Calculated properties

Formula  Space group  System  Method  Remark  Result  lab value
B2 ZnTi  Pm-3m  (001)-plane biaxial strain: +0.8%  WC  without LO-TO splitting  ω_max(Γ) 230 cm-1  -
hafnium tantalum carbide (HfTa2C3)  P21/m  -  optB88-vdW  -  average DOS within approximately ±0.4 eV of the Fermi level 0.276 states/eV per atom  -
zirconium dioxide  Pca21  -  LDA  without LO-TO splitting  ω_max(Γ) 725 cm-1  ZrO2 (monoclinic, P21/c): highest zone-centre phonon = 753 cm⁻¹ (powder, Raman spectroscopy)
ordered Hf0.5Ti0.5N  P-6m2  -  LDA (VWN)  -  average DOS within approximately ±0.2 eV of the Fermi level 0.269 states/eV per atom; average Fermi velocity 4.197 10⁵ m/s  -
orthorhombic nickel germanide  -  uniaxial strain ε = +0.8% along [100]  GGA-PBEsol  -  maximum first-shell bond length around germanium 2.488 Å  -
IGZO  R3m  -  GGA-PBEsol  -  average volume per atom 11.7 Å³/atom  -
zincblende gallium(III) phosphide  -  -  GW (G0W0 from PBE)  -  calculated E_gap 2.07 eV  band gap = 2.26 eV (zinc blende, indirect)
K3Mn6O13  C2/m  -  PBE+U  -  largest local magnetic moment (spin contribution) 3.460 Bohr magnetons  -
Mo4S3Se3Te2  P3m1  -  PET-OMat-S+D3(BJ) (machine-learned potential)  -  average volume per atom 19.8 Å³/atom  -
intermetallic TiTaAl2  Pmmm  -  GGA-PBEsol  -  maximum first-shell bond length around aluminum 2.848 Å  -
potassium silver vanadium selenide (K2AgVSe4)  Fddd  (001)-plane biaxial strain: -1%  SevenNet-0 (machine-learned potential)  -  ΔE vs. the undeformed cell 0.559 meV per atom; half-trace of the in-plane stress tensor (compression negative) -0.302 GPa  -
scandium gallium aluminum nitride (ScGaAl2N4)  Pm  (010)-plane biaxial strain: +3%  GGA-PBE  -  electron effective mass m* 0.31 m₀  -
intermetallic Ni3AgCu2Bi2  Pmm2  uniaxial strain ε = -1.6% along [010]  GGA-PBE  -  average DOS within approximately ±0.2 eV of the Fermi level 0.635 states/eV per atom; ΔE vs. the undeformed cell 0.672 meV per atom; uniaxial tensile stress (negative in compression) -0.654 GPa  -
Zn3S2Se  C222  -1.2% uniaxial strain along [010]  Stillinger-Weber (force field)  doubtful: it relaxed to a cell whose proportions differ from the given one's by over 8%  ΔE vs. the undeformed cell 0.373 meV per atom; uniaxial tensile stress (negative in compression) -0.551 GPa  -
indium scandium manganese oxide (InScMn2O6)  P-3m1  in the ferromagnetic phase  GGA-PBE  -  net magnetization 0.78 μB per atom  -
copper cadmium zinc oxide (CuCdZnO3)  Imm2  -  MACE-MPA-0 (machine-learned potential)  doubtful: it relaxed to a cell whose proportions differ from the given one's by over 8%; without LO-TO splitting  ω_max(Γ) 430 cm-1  -
Zr3GeSi2N8  Pm  -  HSE06@PBE  -  calculated direct gap E_g,dir 3.057 eV  -
InYSiGeO7  P1  -  GGA-PBE  doubtful  hole effective mass m_h* harmonically averaged over directions 2.070 m₀  -
calcium tungsten molybdenum oxide (Ca2WMoO8)  C2  uniaxial strain ε = -2.4% along [010]  optB88-vdW  doubtful  electron effective mass m* 4.65 m₀  -
ordered Zr0.125Ti0.875Si  Pmmm  -  PET-MAD-S 1.6 (machine-learned potential)  -  average volume per atom 15.0 Å³/atom  -
lithium strontium germanide (LiSr2Ge3)  Pnnm  -3% [010] uniaxial strain, lateral dimensions fixed  GGA-PBE  -  average DOS within approximately ±0.4 eV of the Fermi level 0.237 states/eV per atom  -
ordered Mg0.25Zn0.75O  Amm2  -3.6% (010) biaxial strain, out-of-plane dimension fixed  PBE+D3(BJ)  -  electron effective mass m* 0.25 m₀  -
sodium lithium fluoride (Na5LiF6)  C2/m  -1.5% [100] uniaxial strain, lateral dimensions fixed  GGA-PBEsol  -  electron effective mass m* 0.58 m₀  -
intermetallic BaAg2Pb  R-3m  -  PET-OMat-S (machine-learned potential)  -  average volume per atom 30.7 Å³/atom  -
Ca2AsH  P-6m2  at 6 GPa  r²SCAN  -  hole effective mass m_h* harmonically averaged over directions 1.076 m₀  -
InB2AlP4  Amm2  -  PET-MAD-S 1.6+D3(BJ) (machine-learned potential)  -  minimum optical phonon frequency ω_min at the Γ point (imaginary modes negative) 68.58 cm-1  -
HgInGaSe4  Aem2  at 0.5 GPa  HSE06@PBE  -  calculated direct gap E_g,dir 1.131 eV  -
calcium bismuth tantalum oxide (Ca2BiTaO6)  P4/mmm  -  GGA-PBE  -  ΔH_f -2.14 eV per atom  -
SiGe7  P-43m  -0.8% biaxial strain in the (111) plane  PET-OMAD-S (machine-learned potential)  -  average volume per atom 22.1 Å³/atom  -
intermetallic Li3Ga  Fm-3m  -  GGA-PBEsol  -  calculated density 2.422 g/cm³  -
intermetallic MnAl3  Pm-3m  -  LDA (VWN)  -  net magnetization 0.47 μB per atom  -
Hg2Cd3S3Se2  R3m  (0001)-plane biaxial strain: -1%  Stillinger-Weber (force field)  -  minimum optical phonon frequency ω_min at the Γ point (imaginary modes negative) 35.30 cm-1  -